First-principles data

Crystal & Space group & Functional & Remark & Static permittivity & experimental value \\
\hline
rock-salt BaS & - & LDA & - & 14.5 & static permittivity = 11.3 \\
monoclinic Ga$_{2}$MgS$_{4}$ & C2/c, No. 15 & B3LYP & - & 9.7 & - \\
orthorhombic B$_{2}$Bi$_{2}$O$_{7}$Zn & Pba2, No. 32 & revPBE+D3 & - & 20.5 & static permittivity = 36.8 (orthorhombic, single crystal, 298 K, component eps11, constant stress) \\
alpha-SeSn & - & B3LYP & - & 14.0 & static permittivity = 45 (orthorhombic, distorted NaCl) \\
NaI & Fm-3m & r²SCAN+rVV10 & - & 6.4 & static permittivity = 7.28 (293 K) \\
monoclinic BaN$_{6}$ & P2$_{1}$/m, No. 11 & r2SCAN & - & 6.9 & static permittivity = 7.7 \\
Ba2ZnSi2O7 & C2/c & BLYP & - & 10.5 & static permittivity = 7.5 (ceramic, microwave frequency) \\
orthorhombic B$_{2}$Ni$_{3}$O$_{6}$ & Pnnm, No. 58 & r²SCAN+D3, with HSE06's ε∞ & D3 may have made this false & 7.1 & - \\
MgTe2O5 & Pbcn & r²SCAN0 & - & 13.7 & static permittivity = 10.5 (ceramic, at 5.3 GHz) \\
hexagonal Ba$_{4}$LiO$_{12}$Ta$_{3}$ & P6$_{3}$mc, No. 186 & r²SCAN+D4 & - & 35.6 & Ba4LiO12Ta3 (8H): static permittivity = 28 (polycrystal, 298 K) \\
spinel CdCr$_{2}$S$_{4}$ & Fd$\bar{3}$m, No. 227 & B3LYP & - & 10.8 & static permittivity = 9.66 (spinel, 79 K) \\
barite-type ClKO$_{4}$ & - & HSE06 & - & 6.9 & static permittivity = 5.9 (orthorhombic) \\
monazite SmPO4 & - & r²SCAN+D3 & - & 10.8 & static permittivity = 11.1 (ceramic, at microwave frequency) \\
cubic double perovskite Ba$_{2}$O$_{6}$WZn & - & r²SCAN+D3 & - & 29.6 & static permittivity = 29.1 (ceramic, at 6.8 GHz, sintered at 1330 C) \\
rock-salt CaSe & Fm$\bar{3}$m, No. 225 & PBE & - & 12.6 & static permittivity = 7.8 \\
tetragonal Ba$_{2}$NbO$_{6}$Tb & I4/m, No. 87 & r²SCANh & - & 41.1 & Ba(Tb0.5Nb0.5)O3 (alloy, perovskite): static permittivity = 39 (ceramic, at microwave frequencies) \\
corundum-type Mg$_{4}$O$_{9}$Ta$_{2}$ & P$\bar{3}$c1, No. 165 & B3LYP & - & 12.7 & static permittivity = 10 (ceramic, microwave frequency) \\
eskolaite (Cr$_{2}$O$_{3}$) & - & PBE & - & 15.3 & static permittivity = 11.9 \\
cubic Cr$_{2}$O$_{4}$Zn & Fd$\bar{3}$m, No. 227 & HSE06 & - & 9.2 & - \\
double perovskite Ca$_{2}$InNbO$_{6}$ & - & PBE & - & 33.3 & Ca(In0.5Nb0.5)O3 (alloy, perovskite): static permittivity = 30 (ceramic, microwave frequency) \\
cubic MgO & Fm$\bar{3}$m, No. 225 & HSE06 & - & 10.0 & static permittivity = 9.8 (periclase) \\
cubic Ba$_{4}$NaO$_{12}$Sb$_{3}$ & Im$\bar{3}$m, No. 229 & r²SCAN+rVV10 & - & 21.0 & static permittivity = 14.8 (cubic, at 1 MHz) \\
CsCl-type TlBr & Pm-3m & LDA & - & 41.1 & static permittivity = 30 (298 K, dielectric measurement) \\
chalcopyrite As$_{2}$SiZn & - & r²SCAN+D3 & - & 12.4 & - \\